Calculated properties

At the HSE06 hybrid DFT level, the point defect Si(Ti)^× in orthorhombic Ti2Si3C5 (space group No. 44) (50-atom cell) shows a theoretical largest energy gap near the Fermi level of 1.801 eV and a theoretical occupied-unoccupied gap of 1.801 eV.
According to DFT (PBEsol), the point defect V(Zn)^× (site 3 of 7) in monoclinic Zn7S6Se (space group No. 8) (28-atom cell) has a theoretical largest energy gap near the Fermi level of 1.994 eV and a theoretical occupied-unoccupied gap of 0.000 eV.
According to DFT-LDA, the point defect As(Sb) in monoclinic BaMg2Sb2 (space group No. 15) (1 in 16) has a theoretical largest energy gap near the Fermi level of 1.190 eV and a theoretical occupied-unoccupied gap of 1.190 eV.
At the HSE06 hybrid DFT level, the point defect Hf(Y) in rhombohedral Y3ScO6 (space group No. 148) (1 in 12) shows a theoretical largest energy gap near the Fermi level of 4.555 eV, a theoretical occupied-unoccupied gap of 1.194 eV, a net magnetic moment of the simulation cell (spin only) of 1 μ_B and a highest spin magnetic moment among all atomic sites of 0.143 μ_B.
At the HSE06 hybrid DFT level, the point defect Sb(Se) (next to 1 Cu and 2 In) in tetragonal CuIn4AlSe8 (space group No. 111) (1 in 16) shows a theoretical largest energy gap near the Fermi level of 0.252 eV and a theoretical occupied-unoccupied gap of 0.000 eV.
At the DD-RSH-CAM level, orthorhombic MgNiO2 (space group No. 47) shows a theoretical largest energy gap near the Fermi level of 5.452 eV, a theoretical occupied-unoccupied gap of 5.452 eV and a highest spin magnetic moment among all atomic sites of 1.812 μ_B.
According to HSE06 hybrid DFT, tetragonal SrCuAs (space group No. 109) (remark: doubtful) has a theoretical largest energy gap near the Fermi level of 0.726 eV and a theoretical occupied-unoccupied gap of 0.726 eV.
According to DFT (PBEsol), the point defect Ge(Co) in a sheet of CoAlCl6 (1 in 4) (remark: doubtful) has a theoretical largest energy gap near the Fermi level of 0.774 eV.
At the HISS level, tetragonal AgCuHgSiSe4 (space group No. 82) shows a theoretical largest energy gap near the Fermi level of 1.405 eV and a theoretical occupied-unoccupied gap of 1.405 eV.
According to revM11, Ni substituting for Ru in SrRu2O6 (space group P-31m) (1 in 6) (remark: doubtful) has a theoretical largest energy gap near the Fermi level of 5.221 eV and a theoretical occupied-unoccupied gap of 5.221 eV. As measured, undoped SrRu2O6 (P-31m) has a band gap of 0.4 eV (single crystal, 10 K, Ru L3 RIXS).
According to DFT (PBEsol), trigonal InGa3Al2N6 (space group No. 157) has a theoretical largest energy gap near the Fermi level of 2.073 eV and a theoretical occupied-unoccupied gap of 2.073 eV.
According to HSE06 hybrid DFT, the point defect C(Se) (site 1 of 2) in epsilon-InSe (space group No. 187) (1 in 16) (remark: doubtful) has a theoretical largest energy gap near the Fermi level of 0.623 eV. Measurements on undoped InSe (P-6m2) find a band gap of 1.31 eV (4 K, near-band-edge photoluminescence peak).